{"formula": "MgAg₂GeSe₄", "sg": "I4̄, tetragonal", "case": "(100) face, film thickness 8.9 Å", "xc": "DFT (r2SCAN)", "theoretical energy gap [eV]": 1.5}
{"formula": "Cu2NiO3", "sg": "Pmmn", "xc": "hybrid DFT (HSE06)", "remark": "not the ground state; doubtful", "theoretical energy gap [eV]": 1.5}
{"formula": "yttrium silver zirconium sulfide YAgZrS₄", "sg": "Imma, orthorhombic", "xc": "DFT (r2SCAN)", "theoretical energy gap [eV]": 0.9}
{"formula": "scandium zirconium oxide Sc₂ZrO", "sg": "P6₃/mmc, hexagonal", "case": "(101̄0) face, film thickness 5.4 Å", "xc": "hybrid DFT (HSE06)", "theoretical energy gap [eV]": 0.0}
{"formula": "lanthanum aluminum silicide LaAl₂Si₂", "sg": "Fmmm, orthorhombic", "xc": "hybrid DFT (HSE06)", "theoretical energy gap [eV]": 0.0}
{"formula": "nickel boride Ni₂B", "sg": "Pnma, orthorhombic", "case": "(001) face, film thickness 9.3 Å", "lab value": "bulk Ni2B (I4/mcm): band gap = 0 eV (metallic, no gap)", "xc": "DFT (r2SCAN)", "theoretical energy gap [eV]": 0.0}
{"formula": "palladium zinc boride Pd₆Zn₂B", "case": "film with its surfaces parallel to the (111) planes, film thickness ~9 Å, plane indexed on the ordered lattice, Ni replacing the outermost Pd atoms", "xc": "DFT (r2SCAN)", "theoretical energy gap [eV]": 0.0}
{"formula": "strontium tantalum oxide SrTa₂O₆", "sg": "C2/m, monoclinic", "lab value": "SrTa2O6 (Pnma): band gap = 4.4 eV (powder, diffuse-reflection absorption spectroscopy)", "xc": "hybrid DFT (HSE06)", "theoretical energy gap [eV]": 5.8}
{"formula": "Ru-Rh-Pt compound Ru₂Rh₃Pt₄", "sg": "C2/m, monoclinic", "case": "(100) face, film thickness 10.9 Å", "xc": "HSEsol", "theoretical energy gap [eV]": 0.0}
{"formula": "TaMo3", "sg": "P4/nmm", "case": "(100) surface, 9.5 Å film", "xc": "DFT (r2SCAN)", "theoretical energy gap [eV]": 0.0}
{"formula": "platinum antimonide Pt₃Sb₂", "sg": "Ibam, orthorhombic", "case": "(010) face, film thickness 11.0 Å", "xc": "r2SCAN+D3(BJ)", "theoretical energy gap [eV]": 0.0}
{"formula": "Au-Ag compound Au₅Ag", "case": "film with its surfaces parallel to the (101̄0) planes, ~9 Å thick ({11-20} of the parent hexagonal lattice), outermost Au replaced by Mg", "xc": "optPBE-vdW", "theoretical energy gap [eV]": 0.0}